Computed values

With evGW0@PBEsol, we obtain for AgCd2InS4 (space group I-42m) (at 3 GPa) a computed smallest valence-to-conduction band gap at the same k-point of 1.656 eV.
With MN15-L, we obtain for 10H-ZnS (space group P63mc) (+1.5% biaxial strain in the (11-20) plane) a computed smallest valence-to-conduction band gap at the same k-point of 2.856 eV. Measurements on unstrained ZnS (β, F-43m) find a band gap of 3.6 eV (0 K).
Calculations on S (space group Cmme, #67) with HSE06+D3 yield a computed smallest valence-to-conduction band gap at the same k-point of 2.011 eV.
With r²SCAN+D3(BJ)-ATM, we obtain for AlPO4 (space group F-43m, #216) (at the lattice parameters of AlVO4) a computed smallest valence-to-conduction band gap at the same k-point of 5.005 eV.
With GLLB-SC, we obtain for RbYS2 (space group P63/mmc, #194) (+0.75% biaxial strain parallel to (10-10)) a computed smallest valence-to-conduction band gap at the same k-point of 5.228 eV.
With DFT-r2SCAN, we obtain for ceria (CeO2) (space group Fm-3m) (+1.6% uniaxial strain along [110]) a computed smallest valence-to-conduction band gap at the same k-point of 2.223 eV. In the lab, unstrained CeO2 (cubic fluorite, Fm-3m) shows a smallest direct gap of 3.27 eV (powder, UV-vis absorption).
With r²SCAN0, we obtain for KNaRb2Se2 (space group P4mm) a computed smallest valence-to-conduction band gap at the same k-point of 3.238 eV and a median optical transition energy E_med of 6.970 eV.
Calculations on ilmenite-type ZnGeO3 (-2.4% biaxial strain parallel to (0001)) with r²SCAN+SOC yield a computed smallest valence-to-conduction band gap at the same k-point of 3.625 eV.